Calculated properties

formula & symmetry & case & method & atomic volume [Å³/atom] & expt. \\
\hline
tetragonal TiSnPb$_2$O$_6$ & P4/mmm, tetragonal & - & revTPSS & 12.9 & - \\
orthorhombic W$_2$MoS$_9$ & Cmmm, orthorhombic & under 4 GPa pressure & DFT-r2SCAN & 26.3 & - \\
Pb3ZnSe4 & R-3m & - & DFT-PBE & 27.1 & - \\
Sn6S5Se & Amm2 & at 2 GPa & optB88-vdW & 24.7 & - \\
trigonal Ga$_6$N$_5$P & P3m1, trigonal & - & PET-OMat-S (machine-learned potential) & 13.0 & - \\
tetragonal chromium disilicide & I4/mmm, tetragonal & - & DFT-r2SCAN & 11.6 & CrSi2 (P6422): volume 12.02 Å³/atom (diffraction) \\
orthorhombic Al$_4$Co$_6$TiTa & Pmm2, orthorhombic & - & DFT-PBE & 12.5 & - \\
ZnRh2O4 & Fd-3m & - & MACE-MPA-0 (machine-learned potential) & 11.6 & volume 11.12 Å³/atom (diffraction) \\
AlN & Fm-3m & +0.8% biaxial strain in the (111) plane & MEAM (force field) & 8.7 & unstrained AlN (P63mc): volume 10.43 Å³/atom (diffraction) \\
rhombohedral ordered Hf$_{0.25}$Zr$_{0.75}$S$_2$ & R$\bar{3}$m, rhombohedral & - & DFT-r2SCAN & 19.5 & - \\
tetragonal In$_2$O$_2$Te & I4/mmm, tetragonal & - & SevenNet-l3i5 (machine-learned potential) & 17.4 & - \\
orthorhombic NiPd$_2$Co & Pmm2, orthorhombic & - & DFT-PBE & 13.3 & - \\
orthorhombic W$_2$Ti & Fmmm, orthorhombic & - & DFT-PBEsol & 15.7 & - \\
ScVH2 & Pmmm & - & DFT-PBEsol & 10.1 & - \\
rhombohedral ZnMgGe$_2$O$_6$ & R3, rhombohedral & -1.2% axial strain in the [11$\bar{2}$0] direction & MACE-MPA-0 (machine-learned potential) & 10.2 & - \\
cubic ordered Ge$_{2.5}$Si$_{0.5}$N$_4$ & F$\bar{4}$3m, cubic & - & DFT-PBE & 9.9 & - \\
tetragonal Cd$_3$F$_2$Br$_4$ & I4/mmm, tetragonal & - & DFT-PBEsol & 29.5 & - \\
trigonal ScYTi$_2$O$_6$ & P3m1, trigonal & under 4.5 GPa pressure & SevenNet-0 (machine-learned potential) & 11.1 & - \\
CSi3 & P3m1 & +0.5% uniaxial strain along [0001] & DFT-PBEsol & 14.4 & - \\
CoNi2Si6 & Cmmm & - & GFN1-xTB (tight binding) & 14.5 & - \\
monoclinic titanium orthosilicate & P2, monoclinic & -1.5% (001) biaxial strain & rigid-ion Morse (force field) & 15.1 & - \\
PtNi3Ge2Si2 & Pm & +4.5% biaxial strain in the (001) plane & DFT-PBEsol & 13.8 & - \\
orthorhombic Ga$_3$InAs$_2$Sb$_2$ & Amm2, orthorhombic & +4.5% (010) biaxial strain & PET-OMat-S (machine-learned potential) & 30.4 & - \\
tetragonal Al$_2$ScLaO$_6$ & I$\bar{4}$2m, tetragonal & - & DFT-PBEsol & 10.1 & - \\